We ran Stillinger-Weber (force field) on Zn<sub>2</sub>SSe (P-4m2, No. 115) (at 3 GPa) (remark: without LO-TO splitting) and found that its highest phonon wavenumber at q = 0 (without LO–TO splitting) is 469 cm-1.
We ran r²SCAN on the sodium strontium indium fluoride NaSrInF<sub>6</sub> (P312, No. 149) (at 10 GPa) (remark: without LO-TO splitting) and found that its highest phonon wavenumber at q = 0 (without LO–TO splitting) is 553 cm-1.
We ran HISS on tetragonal Na2BaSrP2 (P-4m2) (remark: without LO-TO splitting) and found that its highest phonon wavenumber at q = 0 (without LO–TO splitting) is 235 cm-1.
We ran r²SCAN on Ba3Lu4O9 (R32) (+3.6% shear strain between [11-20] and [1-100]) (remark: without LO-TO splitting) and found that its highest phonon wavenumber at q = 0 (without LO–TO splitting) is 691 cm-1.
We ran MACE-MPA-0 (machine-learned potential) on In<sub>3</sub>Al<sub>2</sub>P<sub>2</sub>As<sub>3</sub> (R3m, No. 160) (remark: without LO-TO splitting) and found that its highest phonon wavenumber at q = 0 (without LO–TO splitting) is 355 cm-1.
When BeAg2I4 (I-42m) is calculated with GFN1-xTB (tight binding) (remark: without LO-TO splitting), the highest phonon wavenumber at q = 0 (without LO–TO splitting) is 523 cm-1.
When the calcium silver antimonide CaAgSb (F-43m, No. 216) is calculated with PET-OMAD-S (machine-learned potential) (remark: without LO-TO splitting), the highest phonon wavenumber at q = 0 (without LO–TO splitting) is 187 cm-1.
When Nb6WPt (I4/mmm) is calculated with MACE-MPA-0 (machine-learned potential) (remark: without LO-TO splitting), the highest phonon wavenumber at q = 0 (without LO–TO splitting) is 230 cm-1.
We ran r²SCAN on B<sub>2</sub>NAs (R3m, No. 160) (on the lattice of B2NP) (remark: without LO-TO splitting) and found that its highest phonon wavenumber at q = 0 (without LO–TO splitting) is 1165 cm-1.
When unstrained SnO2 (rutile (cassiterite), P42/mnm) is measured, the highest zone-centre phonon is 773 cm⁻¹ (Raman). When rutile SnO2 (P42/mnm) (-2% uniaxial strain along [001]) is calculated with rigid-ion Morse (force field) (remark: without LO-TO splitting), the highest phonon wavenumber at q = 0 (without LO–TO splitting) is 862 cm-1.
When W<sub>2</sub>IrCo intermetallic (I4/mmm, No. 139) is calculated with vdW-DF-cx (remark: without LO-TO splitting), the highest phonon wavenumber at q = 0 (without LO–TO splitting) is 233 cm-1.
As measured, unstrained InSe (P63/mmc) has a highest zone-centre phonon of 227 cm⁻¹ (micro-Raman at room temperature). When beta-indium(II) selenide (-1% uniaxial strain along [1-100]) is calculated with HSE06+D3 (remark: without LO-TO splitting), the highest phonon wavenumber at q = 0 (without LO–TO splitting) is 231 cm-1.
When AgGa<sub>2</sub>AsSe<sub>2</sub> (I-4m2, No. 119) is calculated with r²SCAN (remark: without LO-TO splitting), the highest phonon wavenumber at q = 0 (without LO–TO splitting) is 271 cm-1.
We ran HSEsol on VMoIrCu (Pmmm) (remark: without LO-TO splitting) and found that its highest phonon wavenumber at q = 0 (without LO–TO splitting) is 284 cm-1.
We ran r²SCAN on NaLiSrSiO<sub>4</sub> (I-4, No. 82) (-2% biaxial strain in the (001) plane) (remark: without LO-TO splitting) and found that its highest phonon wavenumber at q = 0 (without LO–TO splitting) is 889 cm-1.
When Zn<sub>4</sub>SSe<sub>2</sub>Te (P3m1, No. 156) is calculated with r²SCAN (remark: without LO-TO splitting), the highest phonon wavenumber at q = 0 (without LO–TO splitting) is 316 cm-1.